We ran PBE on rhombohedral Mg2AsCl (#160) (at 2 gigapascals) and found that its lattice constant a is 4.351 Å, its lattice constant c is 18.52 Å, its density is 2.608 g/cm³, its mean distance to the nearest neighbour is 2.521 Å and its mean distance from the Cl site to its 4 nearest neighbours is 2.654 Å.
In experiments on unstrained GaP (zinc blende, F-43m), the highest zone-centre phonon is 367 cm⁻¹ (Raman spectroscopy). When cubic GaP (#216) (in the GaAs lattice) is calculated with PBEsol (remark: without LO-TO splitting), the highest zone-center phonon frequency is 306 cm-1.
When cubic Co3InN (#221) (under uniaxial strain of -1% in the [111] direction) is calculated with PBE, the density of states within about 0.2 eV of the Fermi level is 0.583 states/eV per atom, the spin polarisation near the Fermi level is -38.96 %, the largest spin moment on one atom is 0.961 μB, the energy relative to the unstrained cell is 0.937 meV/atom and the uniaxial stress, positive in tension is -2.395 GPa.
We ran GLLB-SC on rhombohedral BaCaF2Cl2 (#166) (at 1 gigapascals) and found that its calculated smallest direct gap is 7.487 eV.
We ran r2SCAN+rVV10 on MgSn2ZnO4 (P4mm) (on the lattice of CdSn2ZnO4) and found that its calculated band gap is 1.63 eV.
Experiment gives HfFe2 (Fd-3m) a net moment of 1.12 μB/atom (at 4.2 K). We ran PBEsol on cubic HfFe2 (#227) (FM) and found that its net magnetic moment is 1.01 μB/atom.
We ran PBEsol on C11b MoGe2 (+1% biaxial (001) strain at constant perpendicular cell length) and found that its density of states within about 0.2 eV of the Fermi level is 0.233 states/eV per atom, its mean Fermi velocity is 3.893 10⁵ m/s, its energy relative to the unstrained cell is 3.828 meV/atom and its mean in-plane stress, positive in tension is 4.254 GPa.
We ran MACE-MPA-0 (machine-learned potential) on rhombohedral In2GaAlS6 (#146) and found that its volume is 20.4 Å³/atom.
When rhombohedral EuNb3W3Sn5 (#166) is calculated with PBE+U, the calculated gap between filled and empty bands at the mesh's k-points, which can be wider than the band gap (0 if under 0.1 eV) is 0.00 eV.
We ran PBE on rhombohedral LuSc3Ga2Al2O12 (#146) (under uniaxial strain of -1.2% in the [0001] direction) and found that its mean transverse strain is 0.225 %.
We ran PBEsol on orthorhombic Ge2ZrSiO6 (#38) and found that its calculated band gap is 2.51 eV.
In the lab, AgNbO3 (Pbcm) shows a volume of 12.15 Å³/atom (292 K, diffraction). We ran AM05 on cubic AgNbO3 and found that its volume is 12.4 Å³/atom.
We ran PBEsol on zincblende ZnSe (+3% biaxial (001) strain at constant perpendicular cell length) and found that its energy relative to the unstrained cell is 14.74 meV/atom and its mean in-plane stress, positive in tension is 3.709 GPa.
Experimentally, unstrained SiO2 (P41212) has a volume of 14.36 Å³/atom (301 K, diffraction). We ran non-SCC DFTB (tight binding) on low cristobalite (SiO2) (under uniaxial strain of -1% in the [001] direction) and found that its volume is 13.4 Å³/atom.
When tetragonal SeI2 (#136) is calculated with rev-vdW-DF2, the hole mass (harmonic mean over directions) is 0.862 m_e, the elastic constant C11 is 13.57 GPa, the elastic constant C12 is 12.43 GPa, the elastic constant C13 is 3.77 GPa and the elastic constant C33 is 47.77 GPa.
When monoclinic Ti7NiSi8 (#6) (-2.4% biaxial strain parallel to (001)) is calculated with r²SCAN, the density of states within about 0.4 eV of the Fermi level is 0.497 states/eV per atom, the energy relative to the unstrained cell is 15.36 meV/atom and the mean in-plane stress, positive in tension is -7.291 GPa.
When AuAl2 (Fm-3m) is measured, the volume is 18.00 Å³/atom (diffraction). We ran PBEsol on purple plague (AuAl2) (#225) and found that its volume is 18.0 Å³/atom.
We ran PBE on Mn2AlBi (Pmn21) and found that its net magnetic moment is 1.43 μB/atom.
We ran MACE-MPA-0 (machine-learned potential) on cubic MnAuNiGe (#216) and found that its elastic constant C11 is 106.5 GPa, its elastic constant C12 is 137.6 GPa and its elastic constant C44 is 20.02 GPa.
When monoclinic YIn2GaN4 (#8) is calculated with PBE, the density is 5.939 g/cm³, the mean distance to the nearest neighbour is 2.088 Å, the lattice constant a is 12.90 Å, the lattice constant b is 3.568 Å, the lattice constant c is 6.125 Å and the β of the conventional cell is 118.2 °.
When trigonal Ga8Se5S3 (#156) is calculated with PBE+D3(BJ), the hole mass (harmonic mean over directions) is 0.285 m_e.
We ran SevenNet-0 (machine-learned potential) on tetragonal Sr2ZrPbO6 (#99) and found that its shear modulus (Hill average) is 35.75 GPa, its Young's modulus (Hill average) is 96.27 GPa, its energy relative to the Amm2 structure is -4.22 meV/atom, its Poisson's ratio (Hill average) is 0.346, its longitudinal speed of sound in a polycrystal is 4.983 km/s and its transverse speed of sound in a polycrystal is 2.416 km/s.
When Ga3PSb2 (P3m1) (on the lattice of In3PSb2) is calculated with PBEsol, the mean distance to the nearest neighbour is 2.654 Å and the mean distance from the Ga site to its 4 nearest neighbours is 2.735 Å.
We ran PBE on monoclinic Pt2Ni2SiGe3 (#6) and found that its volume is 15.1 Å³/atom.
When cubic CuNiAuZn (#216) is calculated with PBEsol, the formation energy is -0.07 eV/atom.
We ran PET-MAD-S 1.6 (machine-learned potential) on hexagonal TaZn2 (#194) (+1% biaxial strain parallel to (0001)) and found that its energy relative to the unstrained cell is 2.282 meV/atom and its mean in-plane stress, positive in tension is 2.509 GPa.
When orthorhombic-I HfO2 (Pbca) is calculated with PBE (remark: doubtful: it includes the strain energy of another functional's geometry), the energy relative to the Pca21 structure is -17.91 meV/atom.
When monoclinic Hf4AuAgAl6 (#12) is calculated with MACE-MPA-0 (machine-learned potential), the lowest optical phonon at the zone centre (negative if imaginary) is 63.29 cm⁻¹.
We ran PBEsol on orthorhombic La2ScAl3O9 (#65) and found that its hole mass (harmonic mean over directions) is 0.850 m_e.
When monoclinic B3N2P (#8) is calculated with MACE-MPA-0+D3(BJ) (machine-learned potential) (remark: doubtful: it relaxed to a cell whose proportions differ from the given one's by over 8%; without LO-TO splitting), the highest zone-center phonon frequency is 836 cm-1.
When tetragonal Zn2BVAs4 (#82) is calculated with PET-MAD-S 1.6 (machine-learned potential), the formation energy is -0.05 eV/atom.
When monoclinic TaHf2N3 (#8) is calculated with r²SCAN, the volume is 11.5 Å³/atom.